Calculated properties

DD-r2SCANH with spin-orbit coupling predicts that trigonal CaYIO6 in P-31c has a calculated energy band gap of 6.31 eV.
HSEsol gives monoclinic Mg16TiSn15As16P16 in C2 a calculated energy band gap of 1.75 eV.
HSE06+D3 gives tetragonal ZnSiSb2 in I-42d a calculated energy band gap of 1.19 eV.
r2SCAN meta-GGA gives monoclinic Ca12Ni6Pt6BP12 in Pm (non-spin-polarized) a calculated energy band gap of 0.00 eV.
GW (G₀W₀@r2SCAN) predicts that wurtzite GaN in P63mc (start: r²SCAN) has a calculated energy band gap of 3.51 eV. Experiment gives GaN (P63mc) a band gap of 3.5 eV (wurtzite).
GW (G₀W₀@r2SCAN) gives IrSbS in Pca21 (start: r²SCAN) a calculated energy band gap of 1.63 eV.
r2SCAN meta-GGA predicts that L21 Au2ZrIn has a calculated energy band gap of 0.00 eV.
an optimally tuned hybrid with spin-orbit coupling predicts that SbSe2 in C2/m has a calculated energy band gap of 1.09 eV.
HSE06 hybrid DFT predicts that β-HfMo2O8 in C2/c has a calculated energy band gap of 4.44 eV.
r2SCAN+U predicts that cubic Mg3NiO4 in Pm-3m has a calculated energy band gap of 3.90 eV.
HSE06+D3 predicts that orthorhombic NaTmTi2O6 in Pmn21 (remark: 4f levels left out) has a calculated energy band gap of 4.18 eV.
an optimally tuned hybrid with spin-orbit coupling gives cubic In3GaP4 in P-43m a calculated energy band gap of 1.54 eV. When In0.75Ga0.25P (P63mc) is measured, the band gap is 1.6 eV (nanostructure, 10 K, photoluminescence assigned to band-to-band emission).